tetragonal silica (I4/m); r²SCAN+rVV10; low-frequency dielectric constant: 4 [measured: SiO2 (amorphous, fused quartz): static permittivity 3.9 (at 1 MHz)]
tetragonal Ba2CaF8Pb (I4/mmm); r2SCAN meta-GGA; low-frequency dielectric constant: 15
trigonal As2K2S6Sn (P-3); r2SCAN meta-GGA; low-frequency dielectric constant: 11
rhombohedral sodium tantalate (R3c); r2SCAN meta-GGA; low-frequency dielectric constant: 87 [measured: NaTaO3 (Pnma): static permittivity 113.8 (polycrystal, microwave measurement at 3.52 GHz)]
tetragonal In2P3S12Sc (I-4); r²SCAN+rVV10; low-frequency dielectric constant: 9
monoclinic InPS4 (Pc); r²SCAN+rVV10; low-frequency dielectric constant: 9
KZn4P3 (R-3m); r2SCAN meta-GGA; low-frequency dielectric constant: 25
K7TaAs4 (Pmn21); r²SCAN+rVV10; low-frequency dielectric constant: 10
tetragonal AlGaNa2O8Si2 (P-4); r2SCAN meta-GGA; low-frequency dielectric constant: 5
orthorhombic F3K3O4Ti2 (Fmm2); r²SCAN+rVV10; low-frequency dielectric constant: 16
HgTiO3 (R3c); r2SCAN meta-GGA; low-frequency dielectric constant: 72
CsLiMoO4 (I-4); r²SCAN+rVV10; low-frequency dielectric constant: 5